First-principles data

Zr2TiRh9 (P-3m1) / PET-OMAD-S (machine-learned potential) / lowest optical phonon at the zone centre (negative if imaginary) 103.0 cm⁻¹
Li2GeSSe2 (Cmc2_1) / DFT-LDA / volume 21 Å³/atom
In6NP4As (P3m1), at 2 GPa / PET-OMat-S (machine-learned potential) (remark: without LO-TO splitting) / highest zone-center phonon frequency 484 cm-1
Mn2CoZn (P4mm) / PBEsol+DMFT / largest lasting moment of a d shell in the paramagnet 3.512 μB / largest instantaneous moment of a d shell 3.655 μB
Ru2FePd5 (I4/mmm) / HSE06 hybrid DFT (remark: not the ground state) / theoretical band gap 0.0 eV
InAl3AsSb3 (Cm), at 1 GPa / TASK / theoretical band gap 1.4 eV
Sn4Ge3PbSi2 (R3m) / HSE06 hybrid DFT / density of states within about 0.4 eV of the Fermi level 0.067 states/eV per atom / energy of mixing from Sn4Ge3Si3 and Sn4Ge3Pb3 in the R3m structure 34.20 meV/atom
Ga2Al2In3P7 (Imm2) / r2SCAN meta-GGA / volume 23 Å³/atom
ordered Mg0.75Zn0.25O (Pmm2), biaxial ε_∥ = +3%, (001) plane / WC / volume 12 Å³/atom
NaAg3ZrTe4 (P-43m) / GGA-PBEsol / theoretical band gap 1.6 eV
Ti6Co4CuAg (I4/mmm) / rVV10 (remark: doubtful: it includes the strain energy of another functional's geometry) / formation energy -0.2 eV/atom
chalcopyrite silver gallium telluride, strained +3.6% in shear between [100] and [001] / PBEsol+D3(BJ) / theoretical smallest direct gap 0.362 eV; vs experiment: unstrained AgGaTe2 (I-42d): band gap = 1.36 eV
RbCu3SSe (P3m1) / r2SCAN meta-GGA / volume 26 Å³/atom
Mg2VI6 (P-31m) / DFT-LDA / largest spin moment on one atom 2.628 μB
Ga4NP2As (Cm) / r2SCAN meta-GGA (remark: without LO-TO splitting) / highest zone-center phonon frequency 568 cm-1
Mg2NiCu (P4/mmm) / PET-OMat-S (machine-learned potential) (remark: without LO-TO splitting) / highest zone-center phonon frequency 295 cm-1
Rh5Zn (P4/mmm), biaxial ε_∥ = +1.6%, (001) plane / GGA-PBEsol (remark: without LO-TO splitting) / highest zone-center phonon frequency 241 cm-1
Mg2YCo2 (I4/mmm) / PBEsol+DMFT / largest lasting moment of a d shell in the paramagnet 0.679 μB / largest instantaneous moment of a d shell 1.469 μB / mass enhancement of the quasiparticles 2.489
W3Fe5 (P4/mmm), at 3 GPa / LDA (VWN) / theoretical band gap 0.0 eV
CsHgInBr6 (P312), on the lattice of CsHgInCl6 / GGA-PBEsol (remark: without LO-TO splitting) / highest zone-center phonon frequency 205 cm-1
Heusler Co2FeIn (Fm-3m) / RPA@PBEsol (remark: doubtful: it includes the strain energy of another functional's geometry) / formation energy 0.0 eV/atom
1T-Sc2CCl2 / DFT-LDA / formation energy -1.8 eV/atom
Ga2SiS (I-42d), +2% axial strain in the [100] direction / r2SCAN-L / energy relative to the unstrained cell 2.017 meV/atom / uniaxial stress, positive in tension 1.386 GPa
IrCd2 (Fm-3m) / DFT-LDA / density of states within about 0.2 eV of the Fermi level 0.378 states/eV per atom / mean Fermi velocity 6.683 10⁵ m/s